First-principles data

| Formula | Space group | Theory | a-axis lattice constant [Å] | measured |
|---|---|---|---|---|
| Ag₂Na | Fd-3m | r2SCAN meta-GGA | 7.916 | a = 7.923 Å (quoted from Kienast) |